DFT results

Calculations on Ba4PTe2I in I4/mmm, #139 with DFT (r2SCAN) yield a volume of 42.5 Å³ per atom. With DFT (PBEsol), we obtain for K4ZnSb2 in R-3m, #166 (-2% biaxial strain in the (10-10) plane) a calculated band gap of 0.95 eV. With DFT (r2SCAN), we obtain for CoAl5 in I4/mcm a lattice constant a of 6.224 Å, a lattice constant c of 9.474 Å, a density of 3.508 g/cm³ and a mean distance to the nearest neighbour of 2.488 Å. Calculations on PbZnSn2Se4 in Pmmm, #47 with hybrid DFT (HSE06) (remark: doubtful: it includes the strain energy of another functional's geometry) yield an energy of formation of -0.45 eV per atom. Calculations on Be2Zn2TeSe3 in Pm with r²SCAN+SOC yield a volume of 21.2 Å³ per atom. With DFT (PBEsol), we obtain for InTaO4 in C2/m, #12 (+1.5% uniaxial strain along [010]) a volume of 14.3 Å³ per atom. Experiment gives unstrained InTaO4 (P2/c) a volume of 11.98 Å³/atom (diffraction). With hybrid DFT (HSE06), we obtain for Hf3TaO in Pm-3m, #221 (+4.5% uniaxial strain along [110]) a volume of 17.9 Å³ per atom. With PET-OMat-S (machine-learned potential), we obtain for Ga3PAsSb in Cm, #8 (remark: without LO-TO splitting) a top optical phonon of 333 cm⁻¹. With DFT (PBEsol), we obtain for Y2Sc6C in Fm-3m, #225 (on the lattice of Y2Sc6O) a mean distance to the nearest neighbour of 2.486 Å and a mean distance from the C site to its 6 nearest neighbours of 2.256 Å. Calculations on Sn3Ge2C in I-4m2, #119 (+1% uniaxial strain along [001]) with DFT (r2SCAN) yield a lowest optical phonon at the zone centre (negative if imaginary) of 52.28 cm⁻¹. With DFT (r2SCAN), we obtain for Ba2SnS4 in Ama2, #40 a mean electron mass of 0.56 electron masses. With hybrid DFT (HSE06), we obtain for ScIn2AlN4 in I-4 a calculated smallest direct gap of 3.073 eV. Calculations on BaSI in C2/m, #12 with PET-OMat-S (machine-learned potential) yield a volume of 38.5 Å³ per atom. With DFT-LDA, we obtain for SrAg2Y in Fm-3m, #225 (on the lattice of SrMg2Y) a density of states within about 0.2 eV of the Fermi level of 0.860 states/eV per atom and a mean Fermi velocity of 4.855 10⁵ m/s. With hybrid DFT (HSE06), we obtain for CaCuAl in I4/mmm, #139 a calculated band gap of 0.00 eV. With r²SCAN+rVV10, we obtain for Sn3O4 in P21/c, #14 (+2.4% biaxial strain in the (100) plane) a lattice constant a of 8.029 Å, a lattice constant b of 4.962 Å, a lattice constant c of 5.887 Å, a density of 5.972 g/cm³, a mean distance to the nearest neighbour of 2.075 Å and a shortest distance from O to its first shell of neighbours of 2.060 Å. With Tersoff (force field), we obtain for Si7Ge9 in P3m1, #156 (+2.4% uniaxial strain along [0001]) a volume of 21.8 Å³ per atom. With HSE12s, we obtain for SrAgSi in I-4m2 a volume of 25.6 Å³ per atom. Calculations on NbSi2 in Cmcm (+1.2% biaxial strain in the (001) plane) with MACE-MPA-0 (machine-learned potential) yield an energy relative to the unstrained cell of 2.866 meV/atom and a mean in-plane stress, positive in tension of 2.598 GPa. Calculations on Cu2InGaSe3S in Cm, #8 with PET-OMat-S (machine-learned potential) yield a volume of 23.0 Å³ per atom. Calculations on Lu3ScZn2In2 in I4mm, #107 with DFT (r2SCAN) yield a density of states within about 0.4 eV of the Fermi level of 0.561 states/eV per atom, a highest zone-centre vibration of the computed cell of 203.8 cm⁻¹ and an energy of mixing from Sc2ZnIn and Lu2ZnIn in the P4/mmm structure of 3.427 meV/atom. With DFT (PBEsol), we obtain for Rh4CuAl5 in P-6m2, #187 an elastic constant C33 of 310.7 GPa, an elastic constant C44 of 91.82 GPa, a Poisson's ratio (Hill average) of 0.298, a longitudinal speed of sound in a polycrystal of 6.084 km/s, a transverse speed of sound in a polycrystal of 3.262 km/s and an elastic Debye temperature of 452.3 K. Calculations on KRb3Cl4F4 in Amm2, #38 with hybrid DFT (HSE06) yield a calculated band gap of 4.70 eV. With hybrid DFT (HSE06), we obtain for SrYPt2 in Amm2 a density of states within about 0.2 eV of the Fermi level of 0.387 states/eV per atom and a mean Fermi velocity of 5.686 10⁵ m/s. Calculations on Rb2SiH6 in Fm-3m, #225 with AM05 yield an energy of formation of -0.27 eV per atom. Calculations on VMo2 in I4/mmm, #139 with MS2 yield a calculated band gap of 0.00 eV. With DFT (PBEsol), we obtain for CaLaSbTe in R3m, #160 a calculated smallest direct gap of 0.853 eV. With hybrid DFT (HSE06), we obtain for AgIrS2 in R-3m, #166 a calculated band gap of 1.86 eV. With PET-OMAD-S (machine-learned potential), we obtain for ScPb2TaO6 in Amm2, #38 (remark: without LO-TO splitting) a top optical phonon of 727 cm⁻¹. Measurements on ScPb2TaO6 (Fm-3m) find a highest zone-centre phonon of 830 cm⁻¹ (Raman scattering). Calculations on Cu2HgGeS2Te2 in C2, #5 (+2% biaxial strain in the (010) plane) with HISS yield a calculated smallest direct gap of 1.167 eV, an energy relative to the unstrained cell of 4.282 meV/atom and a mean in-plane stress, positive in tension of 1.417 GPa. Calculations on alpha-VIr in Cmmm, #65 with PET-OMAD-S (machine-learned potential) (remark: without LO-TO splitting) yield a top optical phonon of 329 cm⁻¹. With DFT (PBEsol), we obtain for Ti4Ta4CrMo in P-1 (-2.4% biaxial strain in the (001) plane) a lowest optical phonon at the zone centre (negative if imaginary) of 91.06 cm⁻¹.